Q: What does DFT (PBEsol) give for Au3Cu5 [#65] (at 6 GPa)?
A: The mean atomic volume is 13.1 A^3/atom.

Task: estimate the DD-RSH-CAM result for Mg3SSe2 [#71] (+2% biaxial strain in the (001) plane).
Answer: calculated E_gap 3.04 eV

Task: estimate the PET-MAD-S 1.6 (machine-learned potential) result for ordered HgSe0.75Te0.25 [#160] (+2.4% biaxial strain in the (11-20) plane, other dimensions held).
Answer: softest optical mode frequency at q = 0 (negative if unstable) 17.95 cm-1

Task: estimate the DFT (r2SCAN) result for Lu4S [#166].
Answer: density of states within about 0.2 eV of the Fermi energy 1.035 states/eV per atom

Task: estimate the TM result for BaCu2O2 [I41/amd] (at 6 GPa).
Answer: mean atomic volume 15.1 A^3/atom
Experimentally, BaCu2O2 (I41/amd) at ambient pressure has a volume of 16.48 Å³/atom (diffraction).

Q: What does HSE06+BSE give for Ga2AlN3 [P3m1]?
A: The n at 589 nm including e–h interaction is 2.326.

Task: estimate the GW (G0W0 from r2SCAN) result for Sr2AsI [#166].
Answer: calculated E_gap 2.68 eV

Task: estimate the hybrid DFT (HSE06) result for ordered AlP0.8As0.2 [#160].
Answer: calculated E_gap 2.02 eV

Q: What does rev-vdW-DF2 give for Ag3Ga3S3Te2Se [P31m] (remark: doubtful: it includes the strain energy of another functional's geometry)?
A: The formation energy from the elements is -0.14 eV per atom.

Q: What does hybrid DFT (HSE06) give for BaPtAs2 [#10]?
A: The Debye temperature derived from elastic moduli is 225.7 K.

Q: What does rev-vdW-DF2 give for BN [F-43m]?
A: The total-energy difference E − E_P63/mmc is -2.98 meV/atom.

Task: estimate the rSCAN result for CuPt-ordered In0.5Al0.5P.
Answer: calculated E_gap 1.68 eV
Experimentally, In0.5Al0.5P (zincblende random alloy, F-43m) has a smallest direct gap of 2.6 eV (film, low-temperature optical absorption).